compound & space group & theory & volume per atom [A^3/atom] & expt. \\
\hline
tetragonal ZnSnMg2O4 & I4mm & SevenNet-l3i5 (machine-learned potential) & 12.2 & - \\
tetragonal TiHfSr2O6 & I4/m & DFT (LDA) & 12.3 & - \\
tetragonal InAlCdTe4 & I-4 & DFT-PBE & 35.2 & - \\
rhombohedral AlGa2ScO6 & R3 & PW91 & 10.3 & - \\
orthorhombic Ge4SSe3 & Pmc21 & DFT (LDA) & 21.0 & - \\
tetragonal NiCoSi4 & P4/nmm & DFT-PBEsol & 12.7 & - \\
monoclinic TiZrO4 & P21 & MACE-MPA-0+D3(BJ) (machine-learned potential) & 10.8 & - \\
orthorhombic TaVO4 & Cmmm & PET-OMat-S (machine-learned potential) & 11.5 & - \\
trigonal PbAl2GeI2 & P3m1 & DFT (LDA) & 26.7 & - \\
cubic BaCl2 & Fm-3m & PBEsol+D3(BJ) & 30.8 & volume 32.95 Å³/atom (diffraction) \\
Ba2LaSbO6 & C2/m & DFT-PBEsol & 16.0 & - \\
tetragonal ZnMg2As2P4 & P-42m & DFT-r2SCAN & 21.7 & - \\